First-principles data

Within GGA-PBEsol, VAu3Se4 in P-43m, cubic (+1.5% (110) biaxial strain, out-of-plane dimension fixed) is found to have a theoretical E_gap of 0.41 eV.

Within LDA, PtTiS3Se in P3m1, trigonal (ε_biax = +0.8% in the (0001) plane) is found to have a density of states within about 0.2 eV of the Fermi energy of 0.339 states/eV per atom, an energy difference ΔE with respect to the unstrained lattice of 1.213 meV per atom and an avg. in-plane stress (+ = tension) of 1.391 GPa.

Within MACE-MPA-0 (machine-learned potential), Au2Cu3 in R-3m is found to have a bulk modulus B0 of 117 GPa.

SnBaN2 in P4/nmm, tetragonal was studied in r²SCAN, where its ΔHf equals -0.36 eV/atom.

SnSi7 in P3m1, trigonal was studied in LDA, where its volume per atom equals 21.3 Å³ per atom.

AgLuSSe in R-3m, rhombohedral (ε_biax = +3% in the (11-20) plane) was studied in GGA-PBEsol (remark: doubtful), where its average high-frequency dielectric constant equals 9.236 and its long-wavelength refractive index n∞ averaged over polarisation directions equals 3.039.

BaGe2 in P-3m1, trigonal was studied in HSE, where its volume per atom equals 27.8 Å³ per atom. As measured, BaGe2 (I41/amd) has a volume of 27.76 Å³/atom (diffraction).

Within HISS, InYCu in P63/mmc, hexagonal is found to have a volume per atom of 21.8 Å³ per atom.